Computed values

Calculations on orthorhombic Fe₅As [#65] with BEEF-vdW (remark: doubtful: it includes the strain energy of another functional's geometry) yield an E_f of 0.03 eV atom⁻¹.
With GAM, we obtain for Y4HfCN4 [I4/m] an E_f of -0.84 eV atom⁻¹.
Calculations on tetragonal Zr₂Ni₂Li [#127] with DFT (PBEsol) yield an E_f of -0.27 eV atom⁻¹.
With SevenNet-l3i5 (machine-learned potential), we obtain for Np4O4I3Br [I4mm] (remark: doubtful: it includes the strain energy of another functional's geometry) an E_f of -2.18 eV atom⁻¹.
Calculations on orthorhombic magnesium orthostannate [#36] with r2SCAN meta-GGA yield an E_f of -2.46 eV atom⁻¹.
Calculations on orthorhombic Sc₆ZnCd₄Si [#38] with MACE-MPA-0 (machine-learned potential) yield an E_f of -0.34 eV atom⁻¹.
Calculations on hexagonal Ho₂Fe₆BC₃ [#187] with DFT (PBEsol) (remark: doubtful: the run may have ended in a false, metastable or unconverged electronic or spin state) yield an E_f of -0.25 eV atom⁻¹.
With DFT-LDA, we obtain for tetragonal SrAl₂Te₄ [#97] (remark: doubtful: it includes the strain energy of another functional's geometry) an E_f of -0.80 eV atom⁻¹.
With DFT-LDA, we obtain for 6H-barium ruthenium trioxide [#194] (remark: doubtful: it includes the strain energy of another functional's geometry) an E_f of -2.22 eV atom⁻¹.
With DFT-LDA, we obtain for CaLa2Cu3 [P4/mmm] (remark: doubtful: it includes the strain energy of another functional's geometry) an E_f of -0.02 eV atom⁻¹.
Calculations on MgZn3O4 [Pmmm] with RPA@r²SCAN (remark: doubtful: it includes the strain energy of another functional's geometry) yield an E_f of -2.00 eV atom⁻¹.
Calculations on monoclinic Sr₄AlGaTe₈ [#6] with DFT (PBEsol) yield an E_f of -1.06 eV atom⁻¹.
Calculations on orthorhombic Ca₈Mg₂In [#44] with r2SCAN meta-GGA yield an E_f of -0.13 eV atom⁻¹.
Calculations on rhombohedral KNa₂Au₃AsP [#160] with PET-OMAD-S+D3(BJ) (machine-learned potential) yield an E_f of -0.38 eV atom⁻¹.
Calculations on a two-dimensional (2D) nanosheet of orthorhombic Ge₂SeTe [#26] (thickness 1 layer) with MS2 (remark: doubtful: it includes the strain energy of another functional's geometry) yield an E_f of -0.03 eV atom⁻¹.
Calculations on CuAgZnBr4 [P222] with PET-OMat-S+D3(BJ) (machine-learned potential) yield an E_f of -0.70 eV atom⁻¹.
Calculations on monoclinic YAgSSe [#4] with DFT-LDA (remark: doubtful: it includes the strain energy of another functional's geometry) yield an E_f of -1.32 eV atom⁻¹.
With DFT (PBEsol), we obtain for Ti2Co3NiSi4 [C222] an E_f of -0.69 eV atom⁻¹.
With HSE06 hybrid DFT, we obtain for tetragonal ScZn₂Ga₂ [#139] (remark: doubtful: it includes the strain energy of another functional's geometry) an E_f of -0.35 eV atom⁻¹.
With HSE06 hybrid DFT, we obtain for orthorhombic Ba₃Sr₂Pt [#71] (remark: doubtful: it includes the strain energy of another functional's geometry) an E_f of -0.36 eV atom⁻¹.
With HSE06 hybrid DFT, we obtain for monoclinic BaCaSr₂Zn₂Bi₄ [#8] an E_f of -0.81 eV atom⁻¹.
Calculations on tetragonal InGa₇ [#139] with HSE06 hybrid DFT yield an E_f of 0.07 eV atom⁻¹.
Calculations on fluorite neptunia with r2SCAN meta-GGA yield an E_f of -3.69 eV atom⁻¹. Experiment gives NpO2 (Fm-3m) a formation enthalpy of -1070 kJ/mol, or -3.71 eV/atom (298 K).
With TM, we obtain for orthorhombic MgZr₃Ir₂NiGa₂ [#38] (remark: doubtful: it includes the strain energy of another functional's geometry) an E_f of -0.69 eV atom⁻¹.